formula & space group & system & functional & remark & result & observed \\
\hline
Al$_{2}$BPAs$_{2}$ & P3m1 & - & LDA & - & calculated minimum direct energy gap 0.399 eV & - \\
wurtzite beryllium monosulfide & P6$_{3}$mc & at 16 GPa & mBEEF & - & calculated minimum direct energy gap 5.882 eV & - \\
PbCd$_{3}$Se$_{2}$S$_{2}$ & C2 & - & B3LYP & - & calculated minimum direct energy gap 3.052 eV & - \\
KRbTl$_{2}$O$_{2}$ & Cm & -1.6% biaxial strain in the (010) plane & EV93 & - & calculated minimum direct energy gap 2.003 eV & - \\
Na$_{2}$YGaS$_{4}$ & I$\bar{4}$ & - & GW (G0W0@PBEsol) & - & calculated minimum direct energy gap 4.723 eV & - \\
wurtzite magnesium telluride & P6$_{3}$mc & +4.5% shear strain between [11-20] and [1-100] & revPBE0 & - & calculated minimum direct energy gap 3.953 eV & unstrained MgTe (β, wurtzite, P63mc): band gap = 3.49 eV (direct) \\
InGa$_{4}$P$_{2}$As$_{3}$ & R3m & -1.2% biaxial strain in the (0001) plane & r2SCANh & - & calculated minimum direct energy gap 1.665 eV; E$_{strained}$ − E$_{unstrained}$ 3.655 meV atom⁻¹; average in-plane normal stress (+ tensile, − compressive) -2.194 GPa & - \\
BeZn$_{2}$Se$_{3}$ & Imm2 & on the lattice of BeZn2S3 & PBEsol & - & calculated minimum direct energy gap 2.443 eV & - \\
Mg$_{3}$CdSTe$_{3}$ & R3m & - & B3LYP & - & calculated minimum direct energy gap 2.738 eV; G$_{VRH}$ 16.45 GPa; Hill Young's modulus E$_{H}$ 43.16 GPa; c$_{11}$ 65.94 GPa; c$_{12}$ 28.39 GPa; c$_{13}$ 22.82 GPa & - \\
rutile germanium(IV) oxide & - & +6.75% shear strain between [001] and [110] & AM05 & - & calculated minimum direct energy gap 1.444 eV & unstrained GeO2 (rutile, P42/mnm): band gap = 4.68 eV (10 K, optical absorption) \\
Sr$_{2}$HgO$_{3}$ & I4/mmm & - & HLE17 & - & calculated minimum direct energy gap 1.596 eV & - \\
PbSi$_{2}$Ge$_{3}$ & Imm2 & - & HSE06 & doubtful & calculated minimum direct energy gap 0.465 eV & - \\
PbZnSeTe & P3m1 & on the lattice of CdZnSeTe & HSE06 & - & calculated minimum direct energy gap 1.306 eV & - \\
As$_{4}$Se$_{5}$ & P2$_{1}$/m & at 1.5 GPa & r2SCAN+D3(BJ) & - & calculated minimum direct energy gap 1.459 eV & - \\
Al$_{2}$AsSb & P3m1 & -1% biaxial strain in the (0001) plane & TM & - & calculated minimum direct energy gap 0.643 eV & - \\
zinc-blende CdTe & F-43m & - & TASK & - & calculated minimum direct energy gap 1.908 eV & band gap = 1.5 eV (sphalerite, at Γ) \\
InAl$_{5}$P$_{6}$ & C222 & - & DD-RSH-CAM & - & calculated minimum direct energy gap 2.544 eV & - \\
TiSiC$_{2}$ & P6$_{3}$mc & - & MS-PBEl & - & calculated minimum direct energy gap 1.183 eV & - \\
LiC$_{2}$O$_{2}$ & C2/m & - & HSE06 & - & calculated minimum direct energy gap 4.103 eV & - \\
Tl$_{2}$ZrF$_{6}$ & P$\bar{3}$m1 & at 2.5 GPa & SOGGA & - & calculated minimum direct energy gap 4.879 eV & - \\
Ca$_{2}$AlAsO$_{6}$ & Fm$\bar{3}$m & - & HSE06 & - & calculated minimum direct energy gap 4.081 eV & - \\
TiBaN₂ & P4/nmm, No. 129 & - & sX-LDA & - & calculated minimum direct energy gap 1.824 eV & - \\
Mg$_{2}$Zn$_{3}$S$_{4}$Se & I$\bar{4}$m2 & - & PBE0 & - & calculated minimum direct energy gap 4.159 eV; G$_{VRH}$ 26.32 GPa; Hill Young's modulus E$_{H}$ 69.72 GPa; c$_{11}$ 111.8 GPa; c$_{12}$ 30.98 GPa; c$_{13}$ 54.97 GPa & - \\
BaLu$_{2}$O$_{4}$ & Cmcm & - & SCAN+rVV10 & - & calculated minimum direct energy gap 3.232 eV & - \\
beta-cristobalite SiO2 & I-42d & - & HSE06 & - & calculated minimum direct energy gap 7.709 eV & SiO2 (P42/mnm): optical gap = 8.75 eV (single crystal, 290 K, optical absorption threshold) \\
boron nitride & Fmm2 & +1.5% shear strain between [100] and [010] & evGW0@r2SCAN & - & calculated minimum direct energy gap 6.688 eV & BN (hexagonal (layered), P63/mmc): smallest direct gap = 6.42 eV (film, 300 K, photocurrent excitation spectroscopy) \\
W$_{5}$S$_{6}$Se$_{4}$ & Cm & - & rev-vdW-DF2 & - & calculated minimum direct energy gap 1.727 eV & - \\
Pb$_{2}$ZnI$_{6}$ & P$\bar{3}$1m & - & HSE06+D3 & - & calculated minimum direct energy gap 3.161 eV & - \\
Rb2Na2HfTe4 & C222 & on the lattice of Cs2Na2HfTe4 & HSE06 & - & calculated minimum direct energy gap 2.838 eV & - \\
Rb2InScS4 & P-3m1 & - & optB88-vdW & - & calculated minimum direct energy gap 2.067 eV & - \\
Cs2PdF6 & P-3m1 & at 10 GPa & HSE06 & - & calculated minimum direct energy gap 4.424 eV & - \\
In$_{2}$Al$_{3}$As$_{5}$ & I$\bar{4}$m2 & - & LDA & - & calculated minimum direct energy gap 0.822 eV & - \\